DFT results

formula & space group & system & method & volume [Å³ per atom] & measured \\
\hline
Zr$_{2}$Rh$_{2}$BiSb & R3m, #160 & +0.5% [0001] uniaxial strain & MACE-MPA-0 (machine-learned potential) & 22 & - \\
tetragonal BaTiO3 & P4mm & -3% uniaxial strain along [001] & SevenNet-0 (machine-learned potential) & 13 & unstrained BaTiO3 (P4mm): volume = 12.81 Å³/atom (298 K, diffraction) \\
InGaTeSe & P2/m, #10 & +1.6% [001] uniaxial strain & DFT (r2SCAN) & 26 & - \\
In$_{6}$AlGaP$_{8}$ & Amm2, #38 & - & DFT (PBE) & 21 & - \\
TaV$_{6}$N$_{7}$ & R$\bar{3}$, #148 & - & PET-OMat-S (machine-learned potential) & 9 & - \\
L10 PdPt & - & - & SevenNet-0 (machine-learned potential) & 16 & - \\
AgFeSbO$_{4}$ & P4$_{3}$22, #95 & - & PBE+U & 13 & - \\
SrPbCrNbO$_{6}$ & F$\bar{4}$3m, #216 & (001) in-plane biaxial strain of -2.25% & DFT (PBE) & 12 & - \\
GeSi$_{2}$N$_{4}$ & P2$_{1}$/m, #11 & - & GFN1-xTB (tight binding) & 12 & - \\
KScZr$_{2}$O$_{6}$ & Amm2, #38 & - & DFT (PBE) & 14 & - \\
Ba$_{2}$Ir$_{2}$N$_{3}$F$_{3}$ & Fmm2, #42 & - & DFT (PBE) & 20 & - \\
Ti$_{5}$TaC$_{4}$ & P3m1, #156 & - & r²SCAN+rVV10 & 12 & - \\